Calculated properties

hybrid DFT (HSE06) gives LuSI (space group R-3m) a calculated least direct gap of 3.95 eV.
hybrid DFT (HSE06) gives NaCa3Ag2Sb3 (space group Amm2) a calculated least direct gap of 0.83 eV, a density of 5.11 g/cm³ and an energy above competing phases of -1 meV/atom.
hybrid DFT (HSE06) gives RbBeF3 (space group Cmc21) a calculated least direct gap of 8.99 eV.
hybrid DFT (HSE06) predicts that LuCuTe2 (space group P2/m) has a calculated least direct gap of 1.16 eV.
hybrid DFT (HSE06) predicts that NbOCl3·H2O (space group P21/m) has a calculated least direct gap of 4.24 eV.
hybrid DFT (HSE06) gives K2Te2Se (space group Immm) a calculated least direct gap of 1.40 eV.
hybrid DFT (HSE06) predicts that GaB2F7 (space group P1) has a calculated least direct gap of 6.72 eV.
hybrid DFT (HSE06) predicts that CsInMo2O8 (space group R-3) has a calculated least direct gap of 5.53 eV.
DFT (r2SCAN) gives Zr2Pd2GaBi (space group P-4m2) a calculated least direct gap of 0.35 eV.
hybrid DFT (HSE06) predicts that YAuCl6 (space group C2) has a calculated least direct gap of 2.28 eV.
hybrid DFT (HSE06) gives Hg2Ti2O(PO4)2 (space group I4/m) a calculated least direct gap of 2.14 eV.
hybrid DFT (HSE06) gives LiBaVO4 (space group I-4) a calculated least direct gap of 5.66 eV.
hybrid DFT (HSE06) predicts that KIrTe2 (space group R-3m) has a calculated least direct gap of 1.73 eV.
hybrid DFT (HSE06) gives SrIBr (space group Pnma) a calculated least direct gap of 4.57 eV and a calculated band gap with spin-orbit coupling of 4.30 eV. Experimentally, it has an optical gap of 5.7 eV (78 K).
DFT (r2SCAN) predicts that AlPO4 (space group P21) has a calculated least direct gap of 6.29 eV.
DFT (r2SCAN) gives LaAcO2Te (space group P4/mmm) a calculated least direct gap of 2.56 eV.